Crystal; Symmetry; Case; Theory; Remark; Total magnetic moment per atom [μ_B/atom]; experiment
alpha-titanium tribromide; -; ultrathin sheet, 2 layers; PBE+D3(BJ); -; 0.25; -
iron platinum; -; film, in (110) orientation,, about 8 Å thick, with Co for the outermost Fe; WC; -; 1.42; -
MnPdGe; P-62m; -; LDA; -; 1.06; net moment = 1.17 μB/atom (at 6 K)
MnNiAs2O6; R3m; -; WC; -; 0.50; -
Li4Mn3FeAs4O16; Pm; -; PBE+U; not the ground state; 0.68; -
GdYGe2; Amm2; (010) surface, 4.3 Å film; GGA-PBEsol; -; 1.99; -
CoCu; P-3m1; (10-10) surface, 4.4 Å film; GGA-PBE; -; 0.88; -
RuRh2Co2; I4/mmm; (110) surface, 3.7 Å film; GGA-PBEsol; -; 0.91; -
SrCo2P2; I4/mmm; (101) surface, 3.5 Å film; r²SCAN; -; 0.40; -
1T-chromium ditelluride; -; ultrathin sheet, 2 layers; GGA-PBEsol; -; 0.83; -
TiNi2AuZn2; P4mm; (110) surface, 8.4 Å film; GGA-PBE; -; 0.02; -
tetragonal FeTe; P4/nmm; -; r2SCAN+rVV10; -; 1.22; -
iron monoboride; Cmcm; (001) surface, 7.4 Å film; GGA-PBE; -; 0.67; -
TiBrCl; P4/nmm; -; HSE; -; 0.67; -
Mn3Ge; Pm-3m; (111) surface, 6.2 Å film; GGA-PBEsol; doubtful; 1.29; -
manganese ditelluride; Fd-3m; (001) surface, 10.9 Å film; GGA-PBE; -; 1.01; -
Fe2CoPd; P4/mmm; -; GGA-PBE; -; 1.92; -
HfCoSi; -; film, in (110) orientation,, about 8 Å thick (on the ordered crystal's own axes), with Fe for the outermost Co; GGA-PBE; -; 0.16; -
TaVC2; Pmm2; -; GGA-PBEsol; -; 0.00; -
FeCoNi; I4mm; -; GGA-PBE; -; 1.64; Fe0.333Co0.333Ni0.333 (alloy, Fm-3m): saturation moment per atom = 1.702 μB (5 K, SQUID magnetometry)
ε-iron monosilicide; -; (001) surface, 4.4 Å film; r²SCAN; -; 0.99; -
Co; Fm-3m; (111) surface, 12.0 Å film; GGA-PBE; -; 1.65; -
FePd; R-3m; (11-20) surface, 5.3 Å film; LDA; -; 1.64; -
MnSO4; Cmcm; -; GGA-PBEsol; -; 0.83; -